Simulation summary

* ilmenite-type LiNbO$_3$ (R$\bar{3}$): MACE-MPA-0 (machine-learned potential) atomic volume 11.7 Å³/atom [lab value: volume 11.26 Å³/atom (diffraction)]
* rhombohedral Hg$_4$AgCuAl$_2$ (R$\bar{3}$m): DFT (PBEsol) calculated band gap E$_g$ 0.00 eV
* tetragonal BaAgAl$_6$ (P4/mmm): PET-OMAD-S (machine-learned potential) atomic volume 21.2 Å³/atom
* scheelite-type CaMoO$_4$, [110]–[001] shear strain: +4.5%: vdW-DF2 hole effective mass (harmonic mean over directions) 2.369 m_0, ΔE vs. the undeformed cell 2.996 meV per atom, shearing stress 1.524 GPa
* AlS (P-3m1): HSE06+D3 K$_0$ 28 GPa
* rhombohedral BaZrN$_2$ (R$\bar{3}$m), +1.6% biaxial strain in (10$\bar{1}$0), no Poisson relaxation: DFT (r2SCAN) (remark: doubtful: the average over energy may be far from the value at the Fermi level itself, and can even change the other way) near-Fermi-level density of states (DOS, window half-width ≈ 0.2 eV) 0.071 states/eV per atom
* tetragonal SrPtGa$_2$Si (I4mm), at p = 10 GPa: DFT (LDA) near-Fermi-level density of states (DOS, window half-width ≈ 0.2 eV) 0.374 states/eV per atom
* trigonal NaIrS$_2$ (P$\bar{3}$m1): hybrid DFT (HSE06) calculated band gap E$_g$ 2.22 eV
* orthorhombic WMo$_3$CrC$_5$ (Amm2): MS-PBEl calculated band gap E$_g$ 0.00 eV
* monoclinic BaSrTl$_4$O$_4$ (P2/m): rVV10 polycrystalline shear modulus in the Voigt-Reuss-Hill approximation 18.04 GPa, isotropic Young's modulus in the Voigt–Reuss–Hill (VRH) scheme 46.96 GPa, isotropic Poisson ratio (VRH) 0.301, polycrystalline longitudinal sound velocity 2.772 km s⁻¹, aggregate shear-wave velocity V$_S$ 1.478 km s⁻¹
* orthorhombic WInO$_4$ (Cmmm), uniaxial strain ε = +2% along [010]: MACE-MPA-0 (machine-learned potential) (remark: doubtful: it relaxed to a cell whose proportions differ from the given one's by over 8%) atomic volume 12.9 Å³/atom
* monoclinic Li$_2$HfZr$_3$N$_6$ (Cm), at p = 2 GPa: PET-OMat-S (machine-learned potential) atomic volume 11.7 Å³/atom